Computed values

Hf-Ta-Nb-Cu compound HfTaNbCu in F-43m, No. 216
functional: PBEsol
computed band gap Eg: 0.0 eV

Nb2Ni in I4/mcm, +2.4% biaxial strain in the (100) plane, other dimensions held
functional: HSE06
computed band gap Eg: 0.0 eV

ScAs3Se6 in R3m, No. 160, cell parameters taken from ScSb3Se6
functional: r2SCAN+D3(BJ)
computed band gap Eg: 0.4 eV

ordered In0.5Ga0.25Al0.25As in Amm2, No. 38
functional: HISS+SOC
computed band gap Eg: 1.2 eV

Li2CaCl2Br2 in Cmmm, No. 65
functional: HSE06
computed band gap Eg: 6.0 eV

rubidium chromium fluoride RbCrF6 in R-3, No. 148, under biaxial strain of -3.6% in the (0001) plane
functional: HSE06
computed band gap Eg: 2.9 eV

ordered Mg0.4Cd0.4Zn0.2Se in Imm2, No. 44
functional: PBEsol
computed band gap Eg: 1.3 eV

Pd-Ag-Ga compound Pd2AgGa2 in P-3m1, No. 164
functional: LDA (VWN)
computed band gap Eg: 0.0 eV

powellite (calcium molybdate)
functional: r2SCAN+D3(BJ)-ATM
computed band gap Eg: 3.8 eV
measured: band gap = 4.76 eV (single crystal, optical absorption edge)

NaBC in P63/mmc, No. 194, under biaxial strain of -1.5% in the (0001) plane
functional: r2SCANh
computed band gap Eg: 1.8 eV

SbInSe2Te in Cm, No. 8, cell parameters taken from SbGaSe2Te
functional: HSE06+D3(BJ)
remark: doubtful: it relaxed to a cell whose proportions differ from the given one's by over 8%
computed band gap Eg: 0.0 eV

La-Zn-Ga compound La3Zn2Ga in P4/mmm, No. 123, under biaxial strain of -0.75% in the (100) plane
functional: HSE06
computed band gap Eg: 0.0 eV

ordered Mg0.2Cd0.8Te in I-4m2, No. 119, under biaxial strain of -1% in the (001) plane
functional: SCAN
computed band gap Eg: 1.2 eV

Ba-Ag-Sn compound BaAgSn in C2, No. 5
functional: HSE06
computed band gap Eg: 0.0 eV

AuSCl in P-1, No. 2
functional: HSE06+D3(BJ)
computed band gap Eg: 1.1 eV

MgZnGeSe4 in I-4, No. 82, cell parameters taken from ZnCdGeSe4
functional: HSE06
computed band gap Eg: 2.8 eV